- La5Rh2ScZn4 (I4mm): DFT (PBEsol) mean atomic volume 23.0 Å^3/atom
- InAl3P3As (Amm2), at 0.5 GPa: DFT (PBEsol) mean atomic volume 22.1 Å^3/atom
- Al2BLaRu2 (P4/mmm): HSE06 hybrid DFT mean atomic volume 16.6 Å^3/atom; vs lab value: volume 16.73 Å³/atom (295 K, diffraction)
- Nb2V (I4/mmm): DFT (PBEsol) mean atomic volume 16.0 Å^3/atom
- Ca6Ni3Pd2Rh (Immm): r²SCAN-L mean atomic volume 20.5 Å^3/atom
- Mg5OSe4 (I-4m2): DFT (PBEsol) mean atomic volume 21.9 Å^3/atom
- AsClSe (P3m1): DFT-LDA mean atomic volume 22.6 Å^3/atom
- Cu2GaInTe4 (I-42m), +0.5% biaxial strain parallel to (001): HSE06 hybrid DFT mean atomic volume 29.2 Å^3/atom
- C3GeSi4 (I-42m): PET-MAD-S 1.6 (machine-learned potential) mean atomic volume 12.5 Å^3/atom
- Pb3SeTe2 (Immm), -1% biaxial strain in the (001) plane: SevenNet-l3i5 (machine-learned potential) mean atomic volume 33.2 Å^3/atom
- Sr2Ca2Bi2S (I4/mmm), -4.5% uniaxial strain along [001]: DFT (PBEsol) mean atomic volume 31.8 Å^3/atom
- Cl3Cu2HgI (P1): r2SCAN meta-GGA mean atomic volume 26.6 Å^3/atom
- CsGaNH (P3m1): PET-OMat-S (machine-learned potential) mean atomic volume 17.0 Å^3/atom
- F3Li3MoO3 (R3): DFT-LDA mean atomic volume 9.6 Å^3/atom
- AuIr2Zn3 (Cmmm): SOGGA mean atomic volume 13.8 Å^3/atom
- F6SrZn2 (P-31m), under uniaxial strain of +2% in the [1-100] direction: PET-MAD-S 1.6 (machine-learned potential) mean atomic volume 14.2 Å^3/atom